With HSE06, we obtain for Li2TiMoO6 (space group R3) a computed energy gap of 4.58 eV. With r2SCAN+rVV10, we obtain for MoTe4Br (space group P-1) a computed energy gap of 0.95 eV. With HSE06, we obtain for Ge4SSe2Te (space group Pm) (+2.25% biaxial strain in the (001) plane, other dimensions held) a computed energy gap of 1.26 eV. With PBE, we obtain for CdHgTe2 (space group P-6m2) (under 1 GPa pressure) a computed energy gap of 0.00 eV. With PBE+D3(BJ), we obtain for ZnTe (space group F-43m) (+2.4% biaxial strain in the (001) plane, other dimensions held) a computed energy gap of 1.02 eV. In the lab, unstrained ZnTe (zinc blende, F-43m) shows a band gap of 2.25 eV. With PBE, we obtain for In5P3As2 (space group Cm) a computed energy gap of 0.00 eV. Experiment gives In5P3As2 (alloy, F-43m) a band gap of 0.93 eV (film, 4 K, photoluminescence). With rev-vdW-DF2, we obtain for SnReSe4 (space group P-3m1) (under 0.5 GPa pressure) a computed energy gap of 0.00 eV. Calculations on c-BN with HSE06 yield a computed energy gap of 5.97 eV. When it is measured, the band gap is 6.0 eV (cubic). Calculations on Cu3TaSe2Te2 (space group Cmm2) with HSE03 yield a computed energy gap of 1.67 eV. With HSE06@PBE, we obtain for Ga2PAs (space group P3m1) a computed energy gap of 1.71 eV. Experiment gives Ga2PAs (alloy, F-43m) a band gap of 2.0 eV (300 K). With HSE06@PBE, we obtain for CdZnTe2 (space group P-4m2) (ε_[001] = +0.8%, uniaxial) a computed energy gap of 1.43 eV. With PBEsol, we obtain for NaScO2 (space group R-3m) (lattice fixed to that of NaLuO2) a computed energy gap of 4.02 eV. With PBEsol, we obtain for W8CoCuSi2 (space group P422) a computed energy gap of 0.00 eV. With HSEsol, we obtain for a free-standing 2D crystal of WTe2 (biaxial in-plane strain ε = +3%) a computed energy gap of 1.28 eV. With r²SCAN, we obtain for a free-standing 2D crystal of GaTe a computed energy gap of 1.82 eV. Calculations on HfTi3O8 (space group C222) with PBEsol yield a computed energy gap of 2.29 eV. With PBEsol, we obtain for SnZrO3 (space group R3m) (+1% (0001) biaxial strain, out-of-plane dimension fixed) a computed energy gap of 2.68 eV. With HSE06, we obtain for PbSnO3 (space group Pm-3m) (lattice fixed to that of PbTiO3) a computed energy gap of 4.09 eV. As measured, unstrained PbSnO3 (Fd-3m) has a band gap of 2.8 eV (powder, UV-vis diffuse reflectance). With HSE06, we obtain for Sr2SnTiO6 (space group P4/mmm) (on the lattice of Sr2SnZrO6) a computed energy gap of 2.88 eV. With rVV10, we obtain for Al2B2N3As (space group Pmm2) a computed energy gap of 1.10 eV. With HSE06, we obtain for TiSF2 (space group P4/mmm) (lattice fixed to that of HfSF2) a computed energy gap of 0.65 eV. Calculations on Ge2InSbTe5 (space group P-3m1) (P-3m1 order with 33% unlike pairs) with r2SCAN+rVV10 yield a computed energy gap of 0.00 eV. Calculations on Ge9Si5 (space group R3m) (+0.8% biaxial strain in the (0001) plane) with PBE yield a computed energy gap of 0.36 eV. With PBEsol, we obtain for wurtzite MnO (space group P63mc) (spins alternating (11-20) planes) (remark: doubtful: the gap is so narrow that the bands may be crossed or inverted) a computed energy gap of 0.07 eV. As measured, MnO (Fm-3m) has a band gap of 4.1 eV (powder, O K-edge x-ray emission and absorption).